DFT results

PbCdCl₄ (space group P4/mmm, No. 123) was studied in GGA-PBE, where its density equals 4.810 g/cm³, its mean distance to the nearest neighbour equals 2.919 Å, its lattice constant a equals 4.801 Å, its lattice constant c equals 6.912 Å and its mean distance from the Cl site to its 10 nearest neighbours equals 3.232 Å.

Within DFT-LDA, Rb2Cs2PBr (space group R-3m) is found to have an elastic constant C44 of 5.02 GPa, a Poisson's ratio (Hill average) of 0.321, a longitudinal speed of sound in a polycrystal of 2.255 km/s, a transverse speed of sound in a polycrystal of 1.157 km/s and an elastic Debye temperature of 108.9 K.

Ca₃Cu₂O₄Cl₂ (space group I4/mmm, No. 139) was studied in GGA-PBEsol, where its volume equals 14 Å³/atom.

An ultrathin sheet of GeSSe was studied in HSE06 hybrid DFT (remark: doubtful), where its electron affinity equals 5.6 eV.

Within GGA-PBE, InGaAlSb₃ (space group P3m1, No. 156) is found to have a lowest optical phonon at the zone centre (negative if imaginary) of 38.86 cm⁻¹.

Within GGA-PBEsol, Ca₂SbI (space group P3m1, No. 156) is found to have a density of 3.617 g/cm³, a mean distance to the nearest neighbour of 3.079 Å, a lattice constant a of 4.656 Å, a lattice constant c of 8.042 Å and a mean distance from the Ca site to its first shell of neighbours of 3.155 Å.

ScCu₂InO₄ (space group C2/m, No. 12) (-3% (001) biaxial strain) was studied in GGA-PBE, where its mean electron effective mass equals 0.53 m_e.

An ultrathin sheet of indium monosulfide (InS) (at the lattice parameters of InSe) was studied in GGA-PBE, where its lowest optical phonon at the zone centre (negative if imaginary) equals 42.53 cm⁻¹.

Within GGA-PBEsol, rubidium hexafluoroarsenate (RbAsF₆) (space group R3̄, No. 148) is found to have a mean electron effective mass of 0.92 m_e.

tantalum dioxide (TaO₂) (space group I4₁/amd, No. 141) was studied in GGA-PBEsol, where its formation energy equals -2.6 eV/atom.

zinc metasilicate (ZnSiO₃) (space group Ibam, No. 72) (+3% biaxial (001) strain at constant perpendicular cell length) was studied in GGA-PBEsol, where its mean distance to the nearest neighbour equals 1.722 Å, its shortest distance from O to its first shell of neighbours equals 1.657 Å and its longest distance from O to its first shell of neighbours equals 1.661 Å.

Within BLYP, AgGaOS (space group P3m1, No. 156) (pressurized to 7.5 GPa) is found to have a density of states within about 0.2 eV of the Fermi level of 0.340 states/eV per atom.

Within DFT-LDA, Ti₃AgS₃ (space group P6₃/mmc, No. 194) is found to have a density of states within about 0.4 eV of the Fermi level of 0.883 states/eV per atom.

B2 CoHf was studied in GGA-PBEsol (remark: not the ground state), where its density equals 13.10 g/cm³, its mean distance to the nearest neighbour equals 2.694 Å, its lattice constant a equals 3.111 Å and its mean distance from the Hf site to its 8 nearest neighbours equals 2.694 Å. Measurements on CoHf (Pm-3m) find a = 3.165 Å (primitive cubic, powder, mechanically alloyed).

Within GGA-PBEsol, PbGe (space group P63mc) is found to have an elastic constant C33 of 77.03 GPa, an elastic constant C44 of 16.83 GPa, a Poisson's ratio (Hill average) of 0.301, a longitudinal speed of sound in a polycrystal of 3.034 km/s, a transverse speed of sound in a polycrystal of 1.620 km/s and an elastic Debye temperature of 170.6 K.

Si₂CO₆ (space group C2, No. 5) (under uniaxial strain of -1% in the [010] direction) was studied in GGA-PBE, where its hole mass (harmonic mean over directions) equals 2.801 m_e, its energy relative to the unstrained cell equals 0.545 meV/atom and its uniaxial stress, positive in tension equals -1.279 GPa.

Mn₂SiMoO₇ (space group Cm, No. 8) was studied in GGA-PBEsol, where its hole mass (harmonic mean over directions) equals 1.368 m_e and its largest spin moment on one atom equals 3.818 μB.

Ta₆GeSi (space group Pm3̄, No. 200) (-1% (110) biaxial strain) was studied in GGA-PBEsol, where its density of states within about 0.2 eV of the Fermi level equals 1.026 states/eV per atom, its energy relative to the unstrained cell equals 3.668 meV/atom and its mean in-plane stress, positive in tension equals -3.430 GPa.

Mg₄GeSiO₈ (space group P3m1, No. 156) (+1.6% axial strain along [0001] at fixed cross-section) was studied in HSE06@PBE, where its calculated smallest direct gap equals 5.754 eV.

Within GGA-PBEsol, NbWSe₄ (space group P6̄m2, No. 187) (remark: doubtful: it includes the strain energy of another functional's geometry) is found to have a formation energy of -0.7 eV/atom.

Within GGA-PBE, YNbPtZn (space group Pm, No. 6) is found to have a density of 9.395 g/cm³, a mean distance to the nearest neighbour of 2.699 Å, a lattice constant a of 3.413 Å, a lattice constant b of 4.457 Å, a lattice constant c of 5.247 Å and a β of the conventional cell of 101.6 °.

Within DFT-LDA, Al₅P₃As₂ (space group I4̄m2, No. 119) is found to have a transverse speed of sound in a polycrystal of 3.943 km/s and an elastic Debye temperature of 473.9 K.

tin nitride (Sn₃N₄) (space group I4̄3d, No. 220) was studied in PBE+D3 (remark: doubtful: the gap is so narrow that the bands may be inverted), where its hole mass (harmonic mean over directions) equals 1.970 m_e.

In3GaP3Sb (space group Pmm2) was studied in PET-OMat-S (machine-learned potential) (remark: without LO-TO splitting), where its highest zone-center phonon frequency equals 316 cm-1.

Within MACE-MPA-0 (machine-learned potential), Tl6VNbO8 (space group Amm2) (remark: doubtful: it relaxed to a cell whose proportions differ from the given one's by over 8%) is found to have a volume of 25 Å³/atom.

Within GGA-PBE, NbWS₄ (space group P6̄m2, No. 187) (+1.5% biaxial (0001) strain at constant perpendicular cell length) is found to have a density of states within about 0.2 eV of the Fermi level of 0.440 states/eV per atom.

Within GGA-PBE, Co2CO (space group P-6m2) is found to have a formation energy of -0.1 eV/atom.

n = 2 Ruddlesden–Popper Sr₃Ti₂O₇ (+1% (001) biaxial strain) was studied in PET-OMAD-S (machine-learned potential), where its energy relative to the unstrained cell equals 2.352 meV/atom and its mean in-plane stress, positive in tension equals 2.802 GPa.

Within GFN1-xTB (tight binding), α-Si3N4 (space group P31c) (+0.8% uniaxial strain along [0001]) is found to have an energy relative to the unstrained cell of 0.631 meV/atom and a uniaxial stress, positive in tension of 2.175 GPa.

Within GGA-PBE, Ruddlesden-Popper Ba₂ZrO₄ (space group I4/mmm, No. 139) is found to have a volume of 17 Å³/atom. As measured, it has a volume of 17.16 Å³/atom (diffraction).

Within PET-MAD-S 1.6 (machine-learned potential), In₂GaSb₃ (space group Imm2, No. 44) (remark: without LO-TO splitting) is found to have a highest zone-center phonon frequency of 202 cm-1.

Within HSEsol, CuZnO₂ (space group R3̄m, No. 166) (pressurized to 12 GPa) is found to have a calculated band gap of 0.0 eV.